Formula  Space group  Case  Functional  Ionization energy [eV]  measured
Zn2MgO3(100)  #44  terminated by Zn2MgO3 over Zn2MgO3, from the bulk band edges  HSE  6.74  -
ordered WSe0.5S1.5(0001)  #187  terminated by Se over W, from the bulk band edges  HSE  5.37  -
β-lithium vanadyl phosphate(100)  -  terminated by O over O2P, from the bulk band edges  HSE  7.59  -
GaInAg2S4(110)  #82  terminated by AgGaS2 over S, from the bulk band edges  HSE  6.51  -
C5H10CuO6(001)  #4  terminated by O over 2 H, from the bulk band edges  r²SCAN+rVV10  6.43  -
ordered Ge0.5Si0.5S2(101)  #82  terminated by half a layer of S over S and Si, from the bulk band edges  HSE  8.43  -
C12H12Br3N2Sb(001)  #2  terminated by Br over 2 H, from the bulk band edges  HSE  6.01  -
KGdS2  R-3m  (0001) surface, ending in half a plane of K over S, from the bulk band edges  r²SCAN+rVV10  2.19  -
CdBeTe2  I-42d  (102) surface, ending in Te over Cd2Be2Te2, from the bulk band edges  HSE  5.73  -
CaSnO3  Pnma  (010) surface, ending in O over Sn, from the bulk band edges  r²SCAN  6.71  CaSnO3 (Pnma): ionisation energy = 8.305 eV (film, 12 nm, in situ UPS)
BaSrHf2O6  I-42m  (001) surface, ending in Hf2O4 over BaSrO2, from the bulk band edges  r²SCAN  5.79  -
Mo2FeS4(001)  #15  terminated by half a layer of Fe over S, from the bulk band edges  r²SCAN  3.82  -
lithium sodium carbonate(011)  #1  terminated by Na over Na and O, from the bulk band edges  r²SCAN  4.93  -
C2H2AgClN2S2(010)  #19  terminated by H (out of NH) over Cl, S, AgC, N (out of NH) and C, from the bulk band edges  HSE  6.24  -
AlCuGeS4(001)  #82  terminated by half a layer of Ge over 2 S, from the bulk band edges  r²SCAN  5.71  -
Al12CaSi4O27(10-10)  #147  terminated by O over AlO, O and O, from the bulk band edges  r²SCAN  8.13  -
SnLi2Se3(11-1)  #9  terminated by 2 Se over 2 Li, from the bulk band edges  r²SCAN+rVV10  6.01  -
Sr2AlGeP  P21/m  (001) surface, ending in Sr over Ge, from the bulk band edges  HSE  2.17  -
C6H18MnN4Se3Sn(001)  #2  terminated by H over 2 H, from the bulk band edges  HSE  4.44  -
K4B10O19H4(11-1)  #15  terminated by K over half a layer of K2H2 and O, from the bulk band edges  r²SCAN  5.80  -
Cd4TeSe2S  I-42m  (102) surface, ending in Cd4TeSe2S over Cd4TeSe2S, from the bulk band edges  HSE  6.14  -
TiNaRbO3(10-1)  #15  terminated by O over RbNaTiO, from the bulk band edges  r²SCAN  5.44  -
rock-salt PbTe  Fm-3m  (210) surface, ending in half a plane of PbTe over PbTe, from the bulk band edges  HSE  4.85  PbTe (Fm-3m): ionisation energy = 4.9 eV (photoemission threshold)
GaZn2AgS4(001)  #121  terminated by half a layer of Zn over 2 S, from the bulk band edges  r²SCAN  5.77  -